Simulation summary

(101)-oriented LaMn2Si2 surface in I4/mmm, no. 139, slab thickness = 7.4 Å / PET-OMat-S (machine-learned potential) / surface energy: 1.53 J m⁻²
B1 lithium chloride / PET-MAD-S 1.6 (machine-learned potential) / bulk modulus K: 35 GPa [lab value: bulk modulus 35.4 GPa (4.2 K)]
SnGeSi4 in P-1, no. 2 / r2SCAN (remark: doubtful) / electron band mass: 0.27 m₀
CdHgSeTe in Pmm2, neutral Te-on-Hg antisite, 32-atom cell, from the pure elements / PBEsol+D3(BJ) (remark: doubtful: it includes the strain energy of another functional's geometry) / defect formation enthalpy ΔH_f: 1.78 eV
tantalum pentoxide (Ta2O5) in Pbam, no. 55 / r2SCAN / bulk modulus K: 21 GPa
HfSnO4 in I41md, (110) surface, 9.6 Å film / HSE06@PBE / EA: 4.99 eV
cubic dititanium carbide, neutral carbon vacancy, calculated in a cell of 24 atoms / PBEsol / mean radial shift ⟨Δr⟩ of the defect's first neighbours (negative if inward): 0.017 angstrom / largest displacement magnitude among host-lattice atoms: 0.046 angstrom
(11-20)-oriented BaAgAs surface in P63/mmc, no. 194, slab thickness = 11.4 Å / PBEsol / surface energy: 0.83 J m⁻²